First-principles data

crystal	space group	system	functional	remark	calculated minimum direct energy gap [eV]	observed
triclinic Zr3STe3Se2	P1	-	HISS	doubtful	1.465	-
2H delafossite CuYO2	-	+1% biaxial strain in the (0001) plane, other dimensions held	TM	-	2.686	-
trigonal Au3CsS2	P-3m1	-	r2SCAN+D3(BJ)	-	2.846	-
tetragonal Al2B3N5	I-4m2	-	DFT-HSE06	-	4.626	-
MgZnO2	R3m	-1.5% biaxial strain in the (0001) plane, other dimensions held	DFT-r2SCAN	-	2.035	MgZnO2 (alloy, P63mc): band gap 4.5 eV (film)
tetragonal perovskite NbKO3	-	-1% uniaxial strain along [001]	DD-r2SCANH	-	4.387	-
triclinic YBrCl2	P1	-	HSE06+D3	-	5.618	-
rhombohedral ZnAl2GeO6	R3	-	MN15-L	-	4.664	-
tetragonal GeSiC2	P-4m2	at 2 GPa	evGW0@PBEsol	-	2.680	-
tetragonal In2CdS4	I-42m	+3% shear strain between [001] and [100]	DFT-HSE06	-	2.337	unstrained In2CdS4 (Fd-3m): smallest direct gap 2.5 eV (300 K, reflectivity)
antiperovskite Sr3NSb	-	-1% biaxial strain in the (001) plane	DFT-HSE06	-	0.896	unstrained Sr3NSb (Pm-3m): band gap 1.15 eV (powder, diffuse reflectance)
monoclinic In2Tl3Cl2Br3	Cm	-	DFT-HSE06	-	2.545	-